First-principles data

With TM, we obtain for U$_2$AsN$_2$ (P$\bar{3}$m1, #164) a density of states within about 0.2 eV of the Fermi energy of 1.296 states/eV per atom, a spin polarization near E$_F$ of 79.26 % and a max. atomic spin moment m$_s$ of 1.449 Bohr magnetons. Experimentally, it has an ordered moment of 1.6 μB (for U, at 4 K, by neutron diffraction).
Calculations on ScHfGe4 (Amm2) with HSE06 hybrid DFT yield a density of states within about 0.2 eV of the Fermi energy of 0.243 states/eV per atom.
Calculations on the (110) face of CoRuSc$_2$ (Fm$\bar{3}$m, #225) (11.0 Å film) with HSE12s yield a density of states within about 0.2 eV of the Fermi energy of 0.554 states/eV per atom.
Calculations on the (010) surface of Mg2Pt3Al (Cmmm) (12.3 Å film) with v2-sregTM yield a density of states within about 0.2 eV of the Fermi energy of 0.360 states/eV per atom.